Calculated properties

We ran PET-OMat-S (machine-learned potential) on Hf₂CN [P4/nmm] (m/n superlattice, m = 2, n = 2) and found that its volume is 12.1 Å³/atom.

We ran SevenNet-l3i5 (machine-learned potential) on CoIr [R-3m] (m/n superlattice, m = 2, n = 2) and found that its volume is 12.9 Å³/atom.

When Ca2TeSe [P4/mmm] (3 + 3 superlattice) is calculated with PBEsol, the volume is 28.4 Å³/atom.

When CdO [Fm-3m] is calculated with PBEsol, the volume is 12.9 Å³/atom. As measured, CdO (Fm-3m) has a volume of 12.95 Å³/atom (diffraction).

We ran PBEsol on Pt₄GeSi₃ [Pm] and found that its volume is 15.2 Å³/atom.

When GeSe₂ [P-3m1] is calculated with PBE+D3(BJ), the volume is 22.3 Å³/atom.

When ZrMoN2 [P-6m2] is calculated with PBE, the volume is 12.9 Å³/atom.

When Ti2Ta2CN [Cmm2] (2 + 2 superlattice) is calculated with PET-OMat-S (machine-learned potential), the volume is 13.3 Å³/atom.

When BaAl₄ [I4/mmm] is calculated with PBEsol, the volume is 23.0 Å³/atom.

We ran GFN1-xTB (tight binding) on SnGeSi₆ [P3m1] (m/n superlattice, m = 1, n = 1) and found that its volume is 23.3 Å³/atom.

We ran PBE on PbSnSeTe [P4/mmm] and found that its volume is 32.2 Å³/atom.

We ran PET-OMat-S (machine-learned potential) on Mn2AsP [P21/c] (2 + 2 superlattice) and found that its volume is 13.1 Å³/atom.

When CoRhNi₂Cu₂ [P3m1] (m/n superlattice, m = 1, n = 1) is calculated with PBEsol, the volume is 11.4 Å³/atom.

We ran CHGNet 0.3.0 (machine-learned potential) on CaBr2 [Fm-3m] and found that its volume is 30.4 Å³/atom. Experiment gives CaBr2 (Pnnm) a volume of 32.74 Å³/atom (diffraction).

When SrS₂ [I4/mmm] is calculated with r²SCAN, the volume is 26.7 Å³/atom.

We ran MACE-MPA-0 (machine-learned potential) on CoNiSSe [P-6m2] (m/n superlattice, m = 4, n = 4) and found that its volume is 14.1 Å³/atom.

When ZrSiN₂O [Cc] is calculated with PBE, the volume is 15.7 Å³/atom.

We ran revPBE on InGaAl₂O₆ [Cm] (m/n superlattice, m = 1, n = 1) and found that its volume is 11.4 Å³/atom.

We ran r²SCAN on NaLiBi₂Te₄ [Pmma] (m/n superlattice, m = 2, n = 2) (remark: doubtful: differences from other cells or methods may come from unequal k-meshes, smearings or other settings) and found that its volume is 31.5 Å³/atom.

When hexagonal close-packed Os is calculated with r²SCAN, the volume is 14.0 Å³/atom. In experiments on it, the volume is 13.99 Å³/atom (diffraction).

We ran GFN1-xTB (tight binding) on In₂AlGaP₄ [P-4m2] (m/n superlattice, m = 2, n = 2) and found that its volume is 23.8 Å³/atom.

We ran PBE+D3(BJ) on HfZrSeSTe2 [Pm] (2 + 2 superlattice) and found that its volume is 25.8 Å³/atom.

When Mo2SSe3 [P3m1] is calculated with GFN1-xTB (tight binding) (remark: doubtful: it relaxed to a cell whose proportions differ from the given one's by over 8%), the volume is 19.6 Å³/atom.

We ran PBE on CdAg [P-6m2] (m/n superlattice, m = 3, n = 3) and found that its volume is 19.8 Å³/atom. Measurements on CdAg (Pm-3m) find a volume of 18.46 Å³/atom (diffraction).

When SiGe [I-4m2] (3 + 3 superlattice) is calculated with PET-OMat-S (machine-learned potential), the volume is 22.0 Å³/atom.

When ZrTiSe4 [P-3m1] (1 + 1 superlattice) is calculated with PBE+D3(BJ), the volume is 22.2 Å³/atom. Experimentally, ZrTiSe4 (P2/m) has a volume of 23.13 Å³/atom (diffraction).

When ZrSe₂ [P-3m1] is calculated with GFN1-xTB (tight binding) (remark: doubtful: it relaxed to a cell whose proportions differ from the given one's by over 8%), the volume is 24.4 Å³/atom.

When Cd2SSe [P3m1] is calculated with PET-MAD-S 1.6 (machine-learned potential), the volume is 27.0 Å³/atom.

When SrBaHf2O6 [P4/mmm] is calculated with MACE-MPA-0 (machine-learned potential), the volume is 14.5 Å³/atom.

When CdHgAs₄ [P222₁] (m/n superlattice, m = 2, n = 2) is calculated with r²SCAN, the volume is 25.8 Å³/atom.

When Ga2AsP [P-4m2] (4 + 4 superlattice) is calculated with GFN1-xTB (tight binding), the volume is 23.2 Å³/atom.

When CdZnTe₂ [I-42d] is calculated with PBEsol, the volume is 30.9 Å³/atom.